First-principles data

Compound, Symmetry, Case, expt., Method, Remark, Computed energy band gap [eV]
TlCa2Cl5, Cmcm, -, -, HSE06, -, 5.41
Zn4Te3Se, P-43m, -, -, HSE06, -, 2.09
zinc(II) selenide, P63mc, -, "ZnSe (F-43m): band gap 2.67 eV (300 K, direct)", HSE06, -, 2.49
Er4Cu5P7, I-42m, -, -, r²SCAN, 4f levels left out, 0.00
MgIn2GeN4, I-42m, -, -, HSE06, -, 1.99
MgCd3(CO3)4, R-3, -, -, HSE06, -, 5.10
alpha-SnS, Pnma, -, "band gap 1.06 eV (single crystal, 300 K, indirect, XPS and IPES)", HSE06, -, 1.16
KSmSe2, R-3m, -, -, DD-r2SCANH, 4f levels left out, 3.26
Ruddlesden-Popper barium orthoplumbate, -, -, "band gap 1.45 eV (powder, diffuse reflectance)", HSE06, -, 2.47
AcGaO3, Pm-3m, -, -, HSE06, -, 4.94
K3SiS3, C2/m, -, -, HSE06, -, 3.92
LiSbO2, C2/c, -, -, r2SCAN+D4, -, 2.36
YBi12Sc11O48, C2, -, -, r2SCANh, -, 2.50
Ba8Pt8Te9O47, P1, no spin, -, r2SCANh, -, 2.60
diopside (calcium magnesium metasilicate), C2/c, -, -, HSE06, -, 7.01
Cd8Si8Sb15Te, C2, -, -, HSEsol, -, 0.15
YAsTe, Pnma, -, -, HSE06, -, 0.58
SrZn2O3, Cmc21, -, -, HSEsol, -, 3.29
Sc4TiN5, C2/m, -, -, r²SCAN, -, 0.00
CuAlGeSe4, I-4, -, CuAlGeSe4 (tetragonal): band gap 2.25 eV, DD-r2SCANH with spin-orbit coupling, -, 1.99
ScSiO3, P-31m, -, -, HSE06, -, 3.93
Ga28Al3SbO48, P1, -, -, HSE06, -, 2.02
Ga2TeS2, I41md, -, -, DD-r2SCANH with spin-orbit coupling, -, 3.29
MgCd4Se5, I-4, -, -, G0W0 with spin-orbit coupling, -, 2.13